Calculated properties

When Na2W4O13 (space group P-1, no. 2) is calculated with r2SCAN+rVV10, the volume is 13.5 Å³/atom. When K6LaSb3 (space group Cmc2_1, no. 36) is calculated with r2SCAN+rVV10, the density is 3.18 g/cm³, the energy above competing phases is 40 meV/atom and the cohesive energy is 2.52 eV/atom. Experiment gives SrCu2Sb2 (P4/nmm) a band gap of 0 eV (a metal, no gap). When SrCu2Sb2 (space group P4/nmm, no. 129) is calculated with hybrid DFT (HSE06), the calculated band gap is 0.00 eV. We ran r2SCAN+U on CrVF5 (space group C2/c, no. 15) and found that its spin polarisation of a current along its best direction is 0.0 %, its largest altermagnetic splitting is 0.00 eV, its mean altermagnetic splitting is 0.000 eV and its lead of the best altermagnetic order over the best other is -6.4 meV per magnetic atom. We ran DFT (r2SCAN) on pyrite-type MgTe2 and found that its formation energy is -0.71 eV/atom. When MgNi2P (space group Pnma, no. 62) is calculated with DFT (r2SCAN), the formation energy is -0.58 eV/atom. When K2Ti2O5 (space group P4/nmm, no. 129) is calculated with DFT (r2SCAN), the magnetic moment is 0.00 μB/atom. When LiMn2O2(PO4) (space group P-1, no. 2) is calculated with r2SCAN+U, the lead of parallel spins over the best other order is -55 meV per magnetic atom. We ran r2SCAN+U+rVV10 on Mn4AsCl5 (space group C2/m, no. 12) and found that its density is 3.60 g/cm³ and its energy above competing phases is 23 meV/atom. When TlBr (Pm-3m) is measured, the formation enthalpy is -173.2 kJ/mol (298.15 K). When orthorhombic TlBr is calculated with vdW-DF-cx, the formation energy is -0.81 eV/atom. When ThCl2F2 (space group P2_1/m, no. 11) is calculated with r2SCAN+rVV10, the formation energy is -3.52 eV/atom. We ran an optimally tuned hybrid with spin-orbit coupling on Lu2CuPS2 (space group R3m, no. 160) and found that its calculated band gap is 1.08 eV. We ran DFT (PBE) on Ag12Te5S2 (space group P6/mmm, no. 191) and found that its formation energy is -0.01 eV/atom. We ran DFT (PBE) on ScNiZn (space group Pnma, no. 62) and found that its magnetic moment is 0.00 μB/atom. When Li2Fe2Sb3O12 (space group P2) is calculated with DFT (r2SCAN) (remark: the magnetic order is undecided), the largest atomic moment is 3.76 μB, the magnetisation is 0.06 T and the lead of parallel spins over the best other order is -138 meV per magnetic atom. When UMoC2 (space group Pnma, no. 62) is calculated with DFT (PBE), the density is 11.86 g/cm³, the energy above competing phases is -126 meV/atom, the cohesive energy is 7.40 eV/atom and the states at Fermi level is 0.61 per eV per atom. We ran DFT (r2SCAN) on MgMn4BeAs4 (space group P-4m2) and found that its volume is 19.8 Å³/atom. We ran r2SCAN+rVV10 on Lu2I3Cl3 (space group R32, no. 155) and found that its formation energy is -2.03 eV/atom. We ran DFT (PBE) on K2TiS3 (space group Cmc2_1, no. 36) and found that its volume is 27.3 Å³/atom. When LiLuO2 (space group P3m1, no. 156) is calculated with DFT (r2SCAN), the formation energy is -3.12 eV/atom. When BeCoTe2O6 (space group P2_1, no. 4) is calculated with r2SCAN+U, the largest atomic moment is 2.53 μB, the magnetisation is 0.00 T and the lead of parallel spins over the best other order is -8 meV per magnetic atom. When La2MnP2F2 (space group P-4m2, no. 115) is calculated with DFT (r2SCAN), the volume is 19.4 Å³/atom. We ran DFT (r2SCAN) on Cr3AlB2 (space group Pmmn) and found that its shear modulus is 170 GPa and its Young's modulus is 389 GPa. We ran DFT (r2SCAN) on ZrTa2WOs2 (space group P4/mmm, no. 123) and found that its density is 16.82 g/cm³, its energy above competing phases is 33 meV/atom, its cohesive energy is 8.04 eV/atom and its states at Fermi level is 0.25 per eV per atom. In experiments on MgAl2S4 (Pnma), the optical gap is 4.33 eV (at 13 K, by optical absorption, on a single crystal). When MgAl2S4 (space group Pc, no. 7) is calculated with hybrid DFT (HSE06), the calculated least direct gap is 4.87 eV. When A15 V3Ir (space group Pm-3n, no. 223) is calculated with DFT (PBE), the magnetic moment is 0.00 μB/atom. When Li2BaP2 (space group I4/mmm) is calculated with DFT (r2SCAN), the volume is 20.0 Å³/atom. We ran r2SCAN+D4 on AgXeF9 (space group I4/m, no. 87) and found that its calculated band gap is 2.02 eV. In experiments on Sr3Fe2O5 (Immm), the ordered moment is 2.76 μB (for Fe, 1.4 K, neutron powder diffraction). We ran DFT (r2SCAN) on Sr3Fe2O5 (space group Immm) and found that its largest atomic moment is 3.30 μB, its magnetisation is 0.00 T and its lead of parallel spins over the best other order is -121 meV per magnetic atom. When full-Heusler Ba2AuSb is calculated with r2SCAN+rVV10, the magnetic moment is 0.00 μB/atom. We ran DFT (r2SCAN) on LuCo5Pd4 (space group I4/mmm, no. 139) and found that its formation energy is -0.34 eV/atom. We ran hybrid DFT (HSE06) on Lu3GaO6 (space group P2_1/c, no. 14) and found that its calculated least direct gap is 6.09 eV and its density is 9.58 g/cm³.